Computed values

C$_2$SiW (P6$_3$mc) (in the unit cell of TiSiC$_2$) was studied in PBE, where its calculated band gap equals 0.0 eV.
half-Heusler BiPdY (uniaxially strained by +3% along [110]) was studied in PBE (remark: without LO-TO splitting), where its highest zone-center phonon equals 152 cm⁻¹.
hexagonal diamond Si (P63/mmc) (+1.2% biaxial strain in the (0001) plane) was studied in r2SCAN (remark: without LO-TO splitting), where its highest zone-center phonon equals 508 cm⁻¹. As measured, unstrained Si (4-layer polytype, P63/mmc) has a highest zone-centre phonon of 516 cm⁻¹ (powder, Raman at room temperature).
Within LDA, GaBP2 (P-6m2) is found to have a shear modulus (Hill average) of 28.81 GPa, a Young's modulus (Hill average) of 73.87 GPa, an elastic constant C11 of 267.0 GPa, an elastic constant C12 of 132.5 GPa, an elastic constant C13 of 3.57 GPa and an elastic constant C33 of 21.60 GPa.
Within r2SCAN, Ta2O5 (Pmm2) (-3% biaxial strain in the (001) plane, other dimensions held) is found to have a hole mass (harmonic mean over directions) of 1.884 m_e, an energy relative to the unstrained cell of 36.70 meV/atom and a mean in-plane stress, positive in tension of -16.05 GPa.
AlIn$_2$Sb$_3$ (Cm) was studied in PET-OMat-S (machine-learned potential), where its volume equals 34 Å³ per atom.
Within PBEsol, AgNa$_3$O (Pm$\bar{3}$m) (-2.4% isotropic strain within the (001) plane) (remark: without LO-TO splitting) is found to have a highest zone-center phonon of 401 cm⁻¹.
Within PBE0@PBE, CdO$_2$Sn (P4mm) is found to have a calculated band gap of 2.1 eV.
As$_4$CaMgZn$_4$ (P2/m) (-2.4% isotropic strain within the (001) plane) was studied in PBEsol, where its energy relative to the unstrained cell equals 9.440 meV/atom and its mean in-plane stress, positive in tension equals -3.323 GPa.
Within r2SCAN, brannerite-type O$_6$V$_2$Zn (-2.4% isotropic strain within the (001) plane) (remark: doubtful) is found to have an energy relative to the unstrained cell of 8.430 meV/atom.
A sheet of Bi2SeTe2 was studied in PBE+D3(BJ), where its calculated band gap equals 1.1 eV.
Within r2SCAN, MgCd2SnS4 (P3m1) (on the lattice of MgCd2ZnS4) is found to have a mean distance to the nearest neighbour of 2.432 Å and a mean distance from the Sn site to its 4 nearest neighbours of 2.687 Å.
AlLi$_2$NiO$_4$ (C2/m) (-1.5% isotropic strain within the (001) plane) was studied in PBEsol, where its volume equals 8 Å³ per atom.
RuNiAl2 (P4/mmm) was studied in PBEsol, where its bulk modulus equals 192 GPa.
cubic perovskite O$_3$SrTi (+1% isotropic strain within the (001) plane) was studied in LDA (remark: doubtful), where its hole mass (harmonic mean over directions) equals 1.184 m_e.
Within PBEsol, O$_4$SiSn (P2$_1$) (+2% isotropic strain within the (001) plane) is found to have a longest distance from Si to its first shell of neighbours of 1.641 Å and a strain normal to the (001) plane of -1.123 %.
KLaO$_6$Sn$_2$ (P4/mmm) (uniaxially strained by -1.5% along [001]) was studied in SevenNet-l3i5+D3(BJ) (machine-learned potential), where its volume equals 13 Å³ per atom.
A sheet of Sc2Ge2Se5 (+1% biaxial strain in its plane) was studied in r²SCAN+rVV10, where its calculated band gap equals 1.0 eV.
Li2AgCl3 (Immm) (+1.6% biaxial strain in the (100) plane) was studied in MACE-MPA-0+D3(BJ) (machine-learned potential), where its volume equals 19 Å³ per atom.
Within PBEsol, Al$_3$AsP$_2$ (P$\bar{3}$m1) is found to have a volume of 17 Å³ per atom.
Within PBE, Zr2HfSiO8 (Cmmm) is found to have a hole mass (harmonic mean over directions) of 2.309 m_e.
As$_5$Ga$_3$In$_2$ (R3m) was studied in r2SCAN, where its density equals 5.392 g/cm³, its mean distance to the nearest neighbour equals 2.499 Å, its lattice constant a equals 4.133 Å, its lattice constant c equals 50.81 Å and its mean distance from the As site to its 4 nearest neighbours equals 2.536 Å.
Within MACE-MPA-0 (machine-learned potential), NiPd (P$\bar{3}$m1) is found to have a volume of 13 Å³ per atom.
Within PBE, YLuAl2O6 (P-3m1) is found to have a hole mass (harmonic mean over directions) of 1.196 m_e.